formula & symmetry & system & functional & remark & computed band gap [eV] & lab value \\
\hline
monoclinic Ga₄Al₂P₃As₃ & No. 8 & +3% strain along the [010] axis, no transverse cell relaxation & GGA-PBEsol & - & 0.75 & - \\
anti-CdCl2-type Cs₂O & - & -2.25% biaxial strain in (0001), no Poisson relaxation & HSE06@PBE & - & 2.47 & unstrained Cs2O (R-3m): optical gap 1.65 eV (an indirect edge, at 4.2 K, by optical absorption) \\
trigonal In₂GaP₂As & No. 156 & - & HSE06 & - & 0.82 & - \\
AlWMo2 & P2/m & - & WC & - & 0.00 & - \\
rhombohedral RuCo₃ & No. 166 & (0001) plane strained biaxially by -3% & rSCAN & - & 0.00 & - \\
monoclinic YNbO₄ & No. 13 & (010) plane strained biaxially by +1% & HSE06@PBE & - & 5.39 & unstrained YNbO4 (C2/c): band gap 4.4 eV (transmittance) \\
trigonal LiSrAlF₆ & No. 149 & fixed LiCaAlF₆ cell & GW (G0W0@PBEsol) & - & 11.99 & unstrained LiSrAlF6 (P-31c): optical gap 10.4 eV (optical absorption edge) \\
tetragonal ScPb₂SbO₆ & No. 123 & - & GGA-PBE & - & 2.20 & - \\
monoclinic B₃Al₂As₅ & No. 5 & - & HSE06@PBE & - & 1.62 & - \\
monoclinic ZrSi₃O₈ & No. 5 & - & r2SCAN+rVV10 & - & 5.64 & - \\
CuAlAsCl & R3m & +2.4% biaxial strain in the (0001) plane, other dimensions held & HSE03 & - & 2.14 & - \\
monoclinic Sc₃InN₄ & No. 12 & - & HSE06 & - & 2.06 & - \\
trigonal NbSTe & No. 156 & P3m1 site ordering, fraction of unlike pairs = 20% & LDA & - & 0.00 & - \\
cubic Ni₂MnHg & No. 225 & - & GGA-PBEsol & - & 0.00 & - \\
tetrataenite (NiFe) & - & (100) plane strained biaxially by +1.5% & WC & - & 0.00 & - \\
wurtzite InAs & No. 186 & (112̄0) plane strained biaxially by +2.4% & HSE06 & doubtful: the step to a band edge, which was taken from another method's bands, may not hold here & 0.00 & InAs (wurtzite, P63mc): band gap 0.48 eV (nanostructure, 10 K, polarized photocurrent spectroscopy) \\
VSnS4 & C2/m & - & rVV10 & - & 0.00 & - \\
hexagonal Ga₂AlN₃ & No. 186 & (101̄0) plane strained biaxially by -1% & HSE06@PBE & - & 3.93 & Ga2AlN3 (alloy, P63mc): band gap 4.09 eV (film, photoluminescence peak) \\
tetragonal Ba₂SnTiO₆ & No. 123 & - & revPBE & - & 1.74 & - \\
theta-Al₂O₃ & - & (001) plane strained biaxially by +1.6% & SCAN & - & 5.18 & unstrained Al2O3 (θ, C2/m): band gap 7.4 eV \\
rhombohedral AlGa₃P₃N & No. 160 & - & HSEsol & - & 0.76 & - \\
orthorhombic BaSrTiSnO₆ & No. 25 & - & r²SCAN & - & 3.33 & - \\
SnSiS₂Se₂ & - & ultrathin sheet & HSE06@PBE & - & 0.96 & - \\
InGa2P3 & R3 & at 4.5 GPa & GW (G0W0@PBE) & - & 1.80 & - \\
SrPbZr2O6 & P4/mmm & - & HSE06@PBE & - & 4.48 & - \\
hexagonal CdS & No. 194 & uniaxially strained by +2% along [112̄0] & PBEsol+D3(BJ) & - & 0.59 & unstrained CdS (wurtzite, P63mc): band gap 2.41 eV (direct) \\
Ge₂S₂TeSe & - & ultrathin sheet, biaxially strained in plane by +0.8% & LDA & - & 0.00 & - \\
tetragonal NaLiH₂ & No. 123 & (001) plane strained biaxially by -1% & GW (G0W0@PBE) & - & 5.80 & - \\
rhombohedral MgZnO₂ & No. 166 & uniaxially strained by -2% along [0001] & GW (G0W0@PBE) & - & 4.66 & MgZnO2 (alloy, P63mc): band gap 4.5 eV (film) \\
cubic perovskite KSnI₃ & No. 221 & - & LDA & - & 0.27 & - \\
monoclinic TiSn₃O₈ & No. 3 & - & GGA-PBE & - & 1.83 & - \\
Sn3Si3N8 & Pm & -1.2% biaxial strain in the (010) plane & revTPSS & - & 1.67 & - \\